DFT results

1. SnGe5S3Se3, sheet: DFT (PBE) ΔHf -0.26 eV/atom
2. hexagonal TaSiC2 in P6_3mc, #186: LAK N(E) within ~0.4 eV of EF 0.300 states/eV per atom
3. maslovite (PtBiTe), (001) surface plane, thickness t = 10.2 Å: DFT (PBE) N(E) within ~0.2 eV of EF 0.479 states/eV per atom
4. TiSi2-type titanium digermanide: DFT (PBE) ΔHf -0.40 eV/atom
5. SnC3Si12 in P3m1: GFN1-xTB (tight binding) excess enthalpy over a mechanical mixture of P3m1 SnSi3 and P3m1 CSi3 -27.87 meV atom⁻¹
6. MgZnO2 in Cm, neutral Mg vacancy (site 1 of 2), 36-atom cell: DFT (r2SCAN) calculated max. energy gap near EF 2.434 eV, calculated gap between the highest occupied and lowest unoccupied levels 0.000 eV; vs observed: MgZnO2 (alloy, P63mc): band gap 4.5 eV (film)
7. monoclinic PdPt7Se8 in Pm, #6: PET-OMat-S (machine-learned potential) ΔHf -0.30 eV/atom
8. monoclinic RuOs in C2/m, #12: PW91 (remark: doubtful: it includes the strain energy of another functional's geometry) mixing enthalpy (reference states: Os and Ru, both in space group P63/mmc) -7.453 meV atom⁻¹
9. Ag2In5, (001)-oriented film, film thickness ~7 Å, {210}-oriented with respect to the parent cubic axes, Au in place of the outermost In: DFT (r2SCAN) work function φ 4.17 eV
10. MoNi, (101)-oriented film, film thickness ~11 Å, {111}-oriented with respect to the parent cubic axes, Pt in place of the outermost Ni: DFT (PBE) work function φ 5.03 eV
11. monoclinic TaVO5 in P2/m, #10: DFT (PBE) crystal density 4.564 g/cm³, average nearest-neighbour interatomic distance 1.794 angstrom, lattice constant a 5.511 angstrom, length of lattice vector b 3.466 angstrom, c-axis length 11.88 angstrom, lattice angle β of the conventional cell 91.60 deg
12. rhombohedral cadmium(II) sulfide in R3m, #160, at a (111) biaxial strain of -0.75%: PBE0@PBE calculated max. energy gap near EF 2.884 eV, calculated gap between the highest occupied and lowest unoccupied levels 2.884 eV; vs observed: unstrained CdS (hexagonal (greenockite)): band gap 2.42 eV (direct)
13. (10-10)-oriented trigonal Hf2TiC3 surface in P-3m1, #164, thickness t = 5.5 Å: DFT (r2SCAN) N(E) within ~0.2 eV of EF 0.429 states/eV per atom
14. (001)-oriented face-centered cubic cadmium metal surface, thickness t = 9.0 Å: revPBE+D3(BJ) (remark: doubtful) N(E) within ~0.2 eV of EF 0.377 states/eV per atom
15. trigonal Ga4TeSe2S in P3m1, #156, neutral Ga-on-S antisite defect (GaS), 32-atom simulation cell, with respect to the elemental phases: PET-OMat-S+D3(BJ) (machine-learned potential) ΔEf 2.72 eV
16. BaSnF4 in P4/nmm, sheet, 2 layers: r2SCAN+D3(BJ) electron affinity 2.10 eV
17. monoclinic Sc4O3Se2S in C2, #5: DFT (PBE) mean atomic volume 17.0 Å³/atom
18. monoclinic Sc2Nb2AlGa3Sb4 in Cm, #8: DFT (PBEsol) N(E) within ~0.4 eV of EF 0.445 states/eV per atom, excess enthalpy over a mechanical mixture of Amm2 ScNbGa2Sb2 and Amm2 ScNbAl2Sb2 17.73 meV atom⁻¹
19. (11-20)-oriented ferroelectric lithium metatantalate surface in R3c, #161, thickness t = 7.6 Å: DFT (LDA) ionisation energy 7.29 eV
20. (110)-oriented tetragonal RuCuAl2 surface in P4/mmm, #123, thickness t = 6.5 Å: DFT (PBE) work function φ 4.69 eV
21. (100)-oriented C54 titanium disilicide surface, thickness t = 3.6 Å: DFT (PBEsol) average nearest-neighbour interatomic distance 2.454 angstrom, separation of the film's two opposite outermost atomic planes 2.220 angstrom, shortest interatomic distance d_min 2.440 angstrom
22. monoclinic Hf2ZrS6 in C2/m, #12, 2D slab, 1 ML: DFT (PBE) electron affinity 5.44 eV
23. (010)-oriented orthorhombic Fe3CoPtNi surface in Amm2, #38, thickness t = 5.6 Å: DFT (PBE) average nearest-neighbour interatomic distance 2.502 angstrom, separation of the film's two opposite outermost atomic planes 3.800 angstrom, shortest interatomic distance d_min 2.441 angstrom
24. CsTlClI in P4mm, (110) surface, 14.1 Å film: HSE06@PBE calculated direct band gap 3.708 eV